Computed values

Task: estimate the HSE06 hybrid DFT result for orthorhombic Cu2CdGeS4 (copper cadmium germanium sulfide) (Fmm2).
Answer: calculated bandgap energy 1.72 eV
Experimentally, Cu2CdGeS4 (orthorhombic wurtzite-like, Pmn21) has a band gap of 2.05 eV (quoted from earlier experiment).

Q: What does DFT-LDA give for tetragonal zirconium mercury antimonide ZrHg2Sb (I-4m2) ((001) biaxial strain, ε = -2.4%)?
A: The calculated bandgap energy is 0.00 eV.

Task: estimate the DFT-LDA result for tetragonal rubidium zinc hydride Rb2ZnH4 (I4/mmm).
Answer: calculated bandgap energy 1.23 eV

Task: estimate the HSE06 hybrid DFT result for orthorhombic ordered Hg0.75Zn0.25S (Amm2) (Imm2-type ordering).
Answer: calculated bandgap energy 0.91 eV

Q: What does GW (G0W0@r2SCAN) give for monoclinic Mg2Cd8S6TeSe3 (Pm) (at a pressure of 6 GPa)?
A: The calculated bandgap energy is 2.24 eV.

Q: What does DFT-LDA give for orthorhombic potassium cadmium germanide K2CdGe (Cmcm)?
A: The calculated bandgap energy is 0.00 eV.

Task: estimate the r2SCAN meta-GGA result for hexagonal strontium gold arsenide SrAuAs (P-6m2) ((0001) biaxial strain, ε = -1.2%).
Answer: calculated bandgap energy 0.00 eV

Q: What does B1WC give for rhombohedral calcium yttrium zirconium oxide CaY2ZrO6 (R3)?
A: The calculated bandgap energy is 6.07 eV.

Task: estimate the RS-DDH result for tetragonal LiLa2AuO2Te2 (P-4m2) (constrained to the LiLa2AuO2Se2 lattice).
Answer: calculated bandgap energy 2.06 eV

Q: What does HSE06 hybrid DFT give for tetragonal Ru5Au intermetallic (P4/mmm)?
A: The calculated bandgap energy is 0.00 eV.

Task: estimate the DFT-LDA result for tetragonal BaIrPb intermetallic (P4/nmm).
Answer: calculated bandgap energy 0.00 eV

Task: estimate the HSE06 hybrid DFT result for cubic calcium scandium bismuth oxide Ca2ScBiO6 (Fm-3m).
Answer: calculated bandgap energy 4.18 eV

Task: estimate the M05-2X result for MgAgGaTe3 (Cm).
Answer: calculated bandgap energy 3.58 eV

Q: What does DFT (PBEsol) give for tetragonal scandium manganese iron carbide ScMnFe2C (P4/mmm)?
A: The calculated bandgap energy is 0.00 eV.

Task: estimate the DFT (PBEsol) result for tetragonal barium cobalt gold nitride Ba2CoAuN (P4/mmm).
Answer: calculated bandgap energy 0.00 eV

Q: What does HSE06 hybrid DFT give for Hf7AlC2N2 (Pmm2)?
A: The calculated bandgap energy is 0.00 eV.

Q: What does SCAN0 give for orthorhombic MgZnHg2SeTe3 (Pmm2)?
A: The calculated bandgap energy is 1.74 eV.

Task: estimate the r2SCAN+SOC result for cubic magnesium titanium nitride MgTi3N (Pm-3m).
Answer: calculated bandgap energy 0.00 eV

Task: estimate the v2-sregTM result for rhombohedral CuCPS (R3m) (R3m chemical order, 40% hetero-pairs).
Answer: calculated bandgap energy 0.56 eV

Q: What does PBEsol+D3(BJ) give for rhombohedral In4Al3As4Sb3 (R3m)?
A: The calculated bandgap energy is 0.00 eV.

Task: estimate the HSE06+D3 result for monoclinic S (elemental sulfur) (C2/c) (at a pressure of 6 GPa).
Answer: calculated bandgap energy 2.75 eV
When S (Fddd) at ambient pressure is measured, the band gap is 2.6 eV (300 K).

Q: What does HSE06 hybrid DFT give for tetragonal PdZnC4N4 (P42/mcm) (at a pressure of 3 GPa)?
A: The calculated bandgap energy is 5.36 eV.

Task: estimate the MS2 result for orthorhombic yttrium tungsten phosphide YWP3 (Cmcm).
Answer: calculated bandgap energy 0.00 eV

Task: estimate the HISS result for MAX-phase Zr2InN (-1% axial strain in the [0001] direction).
Answer: calculated bandgap energy 0.00 eV

Task: estimate the r2SCAN meta-GGA result for orthorhombic PbCd2STe2 (Imm2) ((001)-plane biaxial strain: +1.5%, cell clamped out of plane).
Answer: calculated bandgap energy 1.31 eV

Task: estimate the HSE06 hybrid DFT result for trigonal strontium ruthenium oxide SrRu2O6 (P-31m) ((11-20) biaxial strain, ε = -0.75%).
Answer: calculated bandgap energy 0.00 eV
Measurements on unstrained SrRu2O6 (P-31m) find a band gap of 0.4 eV (single crystal, 10 K, Ru L3 RIXS).

Q: What does HSE12s give for rhombohedral TaS2 (tantalum disulphide) (R3m) (at a pressure of 6 GPa)?
A: The calculated bandgap energy is 0.00 eV.

Task: estimate the DFT-LDA result for Fe6C3N2 (R-3m).
Answer: calculated bandgap energy 0.00 eV

Task: estimate the HISS result for orthorhombic Ca3Zn3Cd intermetallic (Imm2).
Answer: calculated bandgap energy 0.00 eV

Q: What does r2SCAN+rVV10 give for rhombohedral copper chromium vanadium sulfide Cu2Cr3VS8 (R-3m)?
A: The calculated bandgap energy is 0.00 eV.

Task: estimate the mBJ result for orthorhombic SrSnO3 (strontium tin oxide) (Imma) ((100) biaxial strain, ε = -1%).
Answer: calculated bandgap energy 3.61 eV
Experimentally, SrSnO3 (Pnma) has an optical gap of 3.88 eV (298 K, direct allowed transition, undoped, UV-visible absorption).

Q: What does HSE06 hybrid DFT give for triclinic lanthanum silver gold oxide La2AgAuO4 (P-1) (+1% axial strain in the [010] direction)?
A: The calculated bandgap energy is 3.02 eV.